Calculated properties

crystal	symmetry	functional	result	measured
lithium protactinium plutonium sulfide (Li4PaPu3S8)	R-3m, #166	DFT (r2SCAN)	magnetisation 0.57 T; spin polarisation at Fermi level 100 %	-
cesium manganese titanium bromide (CsMnTiBr6)	C2, #5	r2SCAN+U+rVV10	magnetisation 0.21 T	-
magnesium indium molybdenum oxide (Mg2InMoO6)	P1, #1	r2SCAN+U	magnetisation 0.10 T	-
barium lanthanum plutonium oxide (BaLaPuO6)	P-31c, #163	DFT (r2SCAN)	magnetisation 0.071 T	-
intermetallic MnCoZn	I4mm, #107	DFT (r2SCAN)	magnetisation 1.48 T; spin polarisation at Fermi level -16 %	-
intermetallic Ba2Pt2Al	R-3m, #166	r2SCAN+rVV10	magnetisation 0.051 T; spin polarisation at Fermi level 12 %	-
intermetallic FeCo	Cm, #8	DFT (r2SCAN)	magnetisation 2.40 T; spin polarisation at Fermi level -48 %	FeCo (phase not stated): saturation magnetisation = 2.4 T (Permendur, nominal 50% Co 50% Fe)
Co21B6Sb2	Fm-3m, #225	DFT (r2SCAN)	magnetisation 1.00 T; spin polarisation at Fermi level -40 %	-
SrYAl	Cmcm	DFT (r2SCAN)	magnetisation 0.093 T; spin polarisation at Fermi level 16 %	-
Ce2W2N5H	Amm2, #38	DFT (r2SCAN)	magnetisation 0.16 T; spin polarisation at Fermi level 60 %	-
nickel titanium trioxide	P1, #1	r2SCAN+U	magnetisation 0.35 T	NiTiO3 (R-3): saturation moment per atom = 0.446 μB (in a saturating field, 1.5 K, pulsed-field magnetisation)
intermetallic Y11Mg9Pt4	Cmmm, #65	DFT (r2SCAN)	magnetisation 0.017 T; spin polarisation at Fermi level -1 %	-